First-principles data

We ran DFT-LDA on ScBi3S3Te3 (Pm) (remark: doubtful: it includes the strain energy of another functional's geometry) and found that its ΔE_f is -0.66 eV/atom.
We ran PET-MAD-S 1.6 (machine-learned potential) on Bi4Pt4Ti2Hf (I-42m) and found that its bulk modulus K is 99 GPa.
We ran HSE06 hybrid DFT on NiRu5 (P-6m2) and found that its density of electronic states g(E) within roughly 0.2 eV on either side of the Fermi level is 0.675 states/eV per atom.
We ran HISS on VTaSr3O8 (R3m) (remark: doubtful) and found that its hole effective mass m_h* harmonically averaged over directions is 2.296 m₀.
We ran r2SCAN meta-GGA on Au2YGe2 (I4/mmm) (on the lattice of YPd2Ge2) and found that its average nearest-neighbour interatomic distance is 2.575 Å and its average Au-site bond length (4 nearest neighbors) is 2.530 Å.
When ZnGa4P4S (R3m) is calculated with r2SCAN meta-GGA (remark: without LO-TO splitting), the highest-frequency Γ mode without LO–TO splitting is 385 1/cm.
We ran DFT (PBEsol) on InBiO4 (P2/c) (-1.5% biaxial strain in the (001) plane) and found that its strain energy per atom is 4.219 meV per atom and its mean in-plane normal stress in the tension-positive convention is -3.521 GPa.
We ran r2SCAN+rVV10 on Zr3S5Te (P3m1) and found that its a is 3.719 Å, its unit-cell edge length c is 18.13 Å, its ρ_calc is 4.294 g/cc and its average nearest-neighbour interatomic distance is 2.602 Å.
When V2Nb2CN3 (Pm) is calculated with DFT-LDA, the density of electronic states g(E) within roughly 0.2 eV on either side of the Fermi level is 0.537 states/eV per atom.
When ordered GaP0.2As0.8 (I-4) is calculated with HISS, the lowest optical-branch frequency at the BZ center (negative for an imaginary mode) is 104.0 1/cm.
When Co2Cu2Al (I4/mmm) is calculated with PET-OMat-S (machine-learned potential), the lowest optical-branch frequency at the BZ center (negative for an imaginary mode) is 163.2 1/cm.
When fluorite-type In2Au (-0.5% biaxial strain in the (110) plane) is calculated with MACE-MPA-0 (machine-learned potential), the average volume per atom is 24.9 Å³ per atom. Measurements on unstrained In2Au (Fm-3m) find a volume of 22.91 Å³/atom (diffraction).
When cobalt arsenic sulfide (CoAsS) (Pmn21) is calculated with DFT-LDA (remark: without LO-TO splitting), the highest-frequency Γ mode without LO–TO splitting is 419 1/cm.
We ran MS0 on Cs2HfCl2I4 (C2/m) (remark: doubtful) and found that its CBM effective mass is 1.74 m₀.
We ran r2SCAN meta-GGA on Al6CdZn2W3 (Fmmm) and found that its average volume per atom is 15.1 Å³ per atom.
We ran vdW-DF3-opt1 on Hg2Cu3S3Te2 (R3m) and found that its ΔE_f is -0.10 eV/atom.
We ran PET-OMat-S (machine-learned potential) on ordered HfSn0.5Si0.5O4 (Cmm2) and found that its Voigt–Reuss–Hill shear modulus is 109.4 GPa, its E_Hill is 279.6 GPa, its Poisson's ratio ν_H in the Hill approximation is 0.278, its polycrystalline longitudinal sound velocity is 6.815 km s⁻¹, its transverse sound velocity v_t of the polycrystalline aggregate is 3.779 km s⁻¹ and its Debye temperature (elastic) is 556.7 K.
We ran r2SCAN meta-GGA on Ba6SSe3Te2 (C2/m) and found that its a is 20.82 Å, its unit-cell parameter b is 4.769 Å, its unit-cell edge length c is 9.569 Å, its ρ_calc is 4.843 g/cc, its average nearest-neighbour interatomic distance is 3.320 Å and its ∠(a, c) of the conventional cell is 103.3 degrees.
We ran DFT (PBEsol) on BiLi2RbCl6 (R-3) and found that its static relative permittivity is 8.9.
We ran r2SCAN+SOC on IrTi (Cmmm) and found that its average volume per atom is 14.8 Å³ per atom. Experimentally, IrTi (P4/mmm) has a volume of 14.74 Å³/atom (diffraction).
When ordered Ge0.5Si2Sn0.5C2 (I-4) (+1.5% uniaxial strain along [001]) is calculated with revM06, the calculated band gap is 3.13 eV.
We ran PET-MAD-S 1.6 (machine-learned potential) on ordered Ta0.5Nb0.5Bi (Pmm2) (+1% biaxial strain in the (010) plane) (remark: without LO-TO splitting) and found that its highest-frequency Γ mode without LO–TO splitting is 225 1/cm.
When BiNbZr (I4/mmm) is calculated with PET-OMat-S (machine-learned potential), the stiffness matrix element C44 is 2.59 GPa and the Poisson's ratio ν_H in the Hill approximation is 0.428.
We ran TM on D022 vanadium trialuminide (+1.6% uniaxial strain along [100], other dimensions held) and found that its density of electronic states g(E) within roughly 0.2 eV on either side of the Fermi level is 0.239 states/eV per atom, its average v_F is 1.990 10⁵ m/s, its strain energy per atom is 2.826 meV per atom and its axial stress under uniaxial loading (tensile positive) is 3.755 GPa.